Computed values

| Compound | Symmetry | Case | experiment | Method | Calculated minimum vertical band gap [eV] |
|---|---|---|---|---|---|
| SrLi4Se2I2 | P4/mmm, no. 123 | uniaxial [110] strain of +2% | - | HSEsol | 3.005 |
| platinum(IV) oxide (PtO2) | - | isolated sheet, biaxially strained in plane by +1.6% | - | HSE06@PBE | 3.740 |
| 1T-hafnium diselenide | P-3m1, no. 164 | - | smallest direct gap = 2.02 eV (1T, reflectivity) | GW (G0W0 from LDA) | 2.090 |
| ZnPbS2 | P3m1, no. 156 | - | - | GLLB-SC | 2.594 |
| potassium metasilicate (K2SiO3) | C2/c, no. 15 | - | - | mBJ | 5.319 |
| ordered Ba0.5Sr0.5ZrO3 | Amm2, no. 38 | +3.6% (001) biaxial strain, out-of-plane dimension fixed | - | HSE06@PBE | 5.231 |
| PtSn2SSe5 | - | isolated sheet | - | PBE0@PBE | 2.559 |
| ordered Sr0.5Ca0.5H2 | Pmn21, no. 31 | - | - | HSE06@PBE | 4.919 |
| BaAl2TiO6 | P4/mmm | on the lattice of BaAl2HfO6 | - | BLYP | 0.894 |
| ZrO2 | P42/nmc | -4.5% biaxial strain in the (100) plane | ZrO2 (tetragonal, P42/nmc): smallest direct gap = 5.87 eV (film, nanostructure, 5 nm layers in Al2O3 nanolaminate, Al2O3 absorption subtracted, optical transmission and reflection) | mBJ | 4.861 |
| cubic perovskite cesium strontium fluoride | - | - | - | DFT-LDA | 6.108 |
| Sn2SiGeO8 | Pmmm | - | - | HSE06@PBE | 2.892 |